First-principles data

compound  space group  case  experiment  functional  result
ordered Ge0.375Si0.625  #156  neutral vacant silicon site (VSi) (site 4 of 5), 32-site supercell  -  HSE06@PBE  calculated maximum bandgap in the neighbourhood of the Fermi energy 1.037 eV; calculated gap between the highest occupied and lowest unoccupied levels 1.037 eV
SbNbO4  #33  tin-on-antimony substitution (SnSb), dopant: Sn, 25%  undoped SbNbO4 (Pna21): band gap 3.1 eV (powder, diffuse reflectance)  HSE06@PBE  calculated maximum bandgap in the neighbourhood of the Fermi energy 1.708 eV; calculated gap between the highest occupied and lowest unoccupied levels 1.026 eV; net spin magnetisation per cell 1 μ_B; maximum site-projected spin moment 0.257 μ_B